Formula, Space group, Theory, Remark, Formation energy [eV per atom], observed
rhombohedral Hf4S7Te, No. 160, MACE-MPA-0 (machine-learned potential), -, -1.47, -
tetragonal SrAl2HfO6, No. 121, PBE, doubtful: it includes the strain energy of another functional's geometry, -3.00, -
orthorhombic TiTaSiGe, No. 47, MACE-MPA-0 (machine-learned potential), -, -0.32, -
CuPt-ordered GaAlAs2, R3m, PET-OMAD-S (machine-learned potential), -, -0.19, -
monoclinic SnGeSiN4, No. 8, WC, doubtful: it includes the strain energy of another functional's geometry, -0.20, -
orthorhombic ScBP2, No. 38, r²SCAN, doubtful: it includes the strain energy of another functional's geometry, -0.49, -
monoclinic P2Se3, No. 14, revPBE+D3(BJ), doubtful: it includes the strain energy of another functional's geometry, 0.14, -
trigonal GeSnS3Se, No. 156, r²SCAN, doubtful: it includes the strain energy of another functional's geometry, -0.30, -
monoclinic Cs2Cu2Cl3Br3, No. 8, LDA, doubtful, -1.49, -
tetragonal HfTiO4, No. 119, SevenNet-l3i5 (machine-learned potential), -, -3.28, "HfTiO4 (orthorhombic alpha-PbO2 type, disordered, Pbcn): formation enthalpy = -3.513 eV/atom (powder, 298 K, oxide-melt solution calorimetry with tabulated oxide enthalpies)"
orthorhombic Ca2ScNbO6, No. 25, PBEsol, -, -3.10, -
Li3TaSe2Te2, Cmm2, PBEsol, -, -0.78, -